DFT results

AuRb in Pm3̄m, in the unit cell of CsAu by PBE+SOC (remark: without LO-TO splitting) → highest Γ-point phonon frequency 43 1/cm
Mo₂SSeTe₂ in P3m1 by r2SCAN+rVV10 → E_f -0.55 eV atom⁻¹
B₂NSb in P3m1, at 2 gigapascals by rev-vdW-DF2 → D_calc 5.277 g/cm³, nearest-neighbor distance averaged over all atoms 1.967 angstrom, average distance from the Sb site to the atoms in its nearest-neighbour shell 2.555 angstrom
GeZrO₃ in Amm2 by PBE → cell volume per atom 14.4 Å3/atom
TiHgK₂Te₄ in I4̄2m, under biaxial strain of -3% in the (001) plane by PBE (remark: without LO-TO splitting) → highest Γ-point phonon frequency 251 1/cm
PbMg₂ in Fm3̄m, +3% uniaxial strain parallel to [001] by EAM (force field) → cell volume per atom 30.5 Å3/atom; vs experiment: unstrained PbMg2 (Fm-3m): volume 26.62 Å³/atom (diffraction)
ordered Sn₀.₇₅Si₀.₂₅O₂ in C2/m, under biaxial strain of +1% in the (001) plane by HSE06@PBE → calculated direct gap E_g,dir 3.071 eV
antifluorite Na2Se in Fm-3m, -2% uniaxial strain along [001] by HSE06@PBE → calculated electronic band gap 2.85 eV
SnTi₂PbO₆ in P4/mmm by MACE-MPA-0+D3(BJ) (machine-learned potential) → lowest zone-centre optic mode frequency (negative when imaginary) -172.2 1/cm
VMn7C2 in P4/mmm by LDA (remark: doubtful) → Fermi-level density of states 0.870 states/eV per atom, highest spin magnetic moment among all atomic sites 2.355 μ_B, spin polarization near the Fermi level 22.40 %
AlInSc₂N₄ in Cmmm, [100] axis strained by +2%, remaining dimensions unchanged by LAK → effective mass of electrons 0.35 m0
PdAuCu2Sn2 in Fmm2 by PBE → unit-cell parameter a 5.657 angstrom, cell length b 5.662 angstrom, c-axis length 13.44 angstrom, D_calc 10.30 g/cm³, nearest-neighbor distance averaged over all atoms 2.696 angstrom
Sr3ZrTi2O9 in P-3m1, +1.5% uniaxial strain along [0001] by rigid-ion Morse (force field) → cell volume per atom 12.9 Å3/atom
MgZnO2 in Pmc21, +2% uniaxial strain along [100], other dimensions held by rigid-ion Morse (force field) → lowest zone-centre optic mode frequency (negative when imaginary) 102.4 1/cm
Cd₇MgSe₃Te₅ in Cm by PET-OMAD-S (machine-learned potential) (remark: without LO-TO splitting) → highest Γ-point phonon frequency 241 1/cm
ordered Mg₀.₈Hg₀.₂Te in Imm2 by LDA (remark: doubtful: the cell isn't fully relaxed) → isotropic shear modulus μ (Hill approximation) 13.09 GPa, E_Hill 35.26 GPa, Voigt-Reuss-Hill Poisson ratio ν_VRH 0.347, speed of sound (longitudinal, polycrystalline) 3.459 km s⁻¹, v_t (polycrystal) 1.673 km s⁻¹
HfSnSi2O8 in Pm, +2% biaxial strain in the (001) plane by r²SCAN → reciprocal of the direction-averaged inverse hole effective mass 1.722 m0
ordered K₀.₇₅Na₀.₂₅Au₂ in P3m1 by PBEsol → DOS near E_F (about ±0.4 eV) 0.245 states/eV per atom
WRu in Fd-3m by PBE → E_f 0.14 eV atom⁻¹
Nb₃Hf₄ZrN₈ in R3m, at 10 gigapascals by CHGNet 0.3.0 (machine-learned potential) → cell volume per atom 11.1 Å3/atom
inverse spinel Ga₂MgO₄ in Imma by PBE → E_f -2.14 eV atom⁻¹
Ga₂MnS₄, sheet, isotropic in-plane strain of +1.5% by PBE (remark: doubtful) → work function Φ 5.66 eV
InNaO in F4̄3m by PBEsol → calculated electronic band gap 0.00 eV
Ti₂CaPbO₆ in P4/mmm by r2SCAN+rVV10 → cell volume per atom 11.7 Å3/atom